{"compound": "rhombohedral NbScN₂", "space_group": "R3̄m, No. 166", "method": "PBEsol", "shear modulus [GPa]": 167, "Young's modulus [GPa]": 417}
{"compound": "monoclinic Sn₂K₂O₃", "space_group": "C2/m, No. 12", "method": "r2SCAN+rVV10", "density [g/cm³]": 4.23, "energy above competing phases [meV/atom]": -47, "cohesive energy [eV/atom]": 4.11, "observed": "Sn2K2O3 (rhombohedral, R-3m): density = 3.98 g/cm³"}
{"compound": "monoclinic TiHfCu₃LiO₆", "space_group": "C2, No. 5", "method": "HSE06", "volume [Å³/atom]": 12.0}
{"compound": "tetragonal WTa", "space_group": "P4/nmm, No. 129", "method": "r2SCAN, intrinsic part, bands filled at 300 K", "spin Hall conductivity in r2SCAN [ħ/e S/cm]": -300, "spin Hall conductivity in r2SCAN with the spin along its own flow [ħ/e S/cm]": 153}
{"compound": "orthorhombic BiSnLa(131) slab", "space_group": "Cmcm, No. 63", "method": "r2SCAN", "work function [eV]": 3.72}
{"compound": "trigonal InAuCuSb", "space_group": "P3m1, No. 156", "method": "r2SCAN", "volume [Å³/atom]": 20.7}
{"compound": "monoclinic silver tetrathiophosphate (Ag₃PS₄)", "space_group": "C2, No. 5", "method": "r2SCAN+rVV10", "volume [Å³/atom]": 20.8, "observed": "Ag3PS4 (Pmn21): volume = 21.32 Å³/atom (diffraction)"}
{"compound": "orthorhombic lead(II) telluride (PbTe)", "space_group": "Cmcm, No. 63", "method": "rev-vdW-DF2", "theoretical least direct gap [eV]": 0.93, "observed": "PbTe (rocksalt, Fm-3m): smallest direct gap = 0.32 eV (300 K)"}
{"compound": "beta-MnS", "space_group": "F-43m", "system": "(110) surface", "method": "r2SCAN+rVV10", "surface energy [J/m2]": 0.78}
{"compound": "CuZn2GaS4", "space_group": "I-42m", "system": "temperature: 300", "method": "r2SCAN", "lattice thermal conductivity along c at 300 K by the Boltzmann equation in r2SCAN [W/(m K)]": 16.61}
{"compound": "tetragonal Al₃PtLa", "space_group": "I4mm, No. 107", "method": "r2SCAN", "bulk modulus [GPa]": 98}
{"compound": "monoclinic Al₂PtAgO₄", "space_group": "P2/m, No. 10", "method": "r2SCAN", "shear modulus [GPa]": 92, "Young's modulus [GPa]": 238}
{"compound": "InSbSe", "space_group": "Pm", "method": "r2SCAN+rVV10", "density [g/cm³]": 5.23, "energy above competing phases [meV/atom]": 29, "cohesive energy [eV/atom]": 3.12}
{"compound": "orthorhombic Pt₃MgO₆", "space_group": "Cmmm, No. 65", "method": "HSE06", "theoretical least direct gap [eV]": 1.41, "density [g/cm³]": 10.60, "energy above competing phases [meV/atom]": -50}
{"compound": "triclinic Mo₆ZrS₈", "space_group": "P1, No. 1", "system": "gap: G0W0, wavelength: 589, thickness: 100", "method": "r2SCAN with independent particles and G0W0's gap, where absorption reaches 1 per μm", "remark": "by direct transitions alone, 0.16 eV above the indirect gap", "photon energy at which absorption reaches 1 per μm [eV]": 1.06}
{"compound": "3R-copper(I) ferrite", "system": "gap: HSE06, wavelength: 589, thickness: 30", "method": "r2SCAN+U", "theoretical Kane energy of the transition across the least direct gap [eV]": 0.27}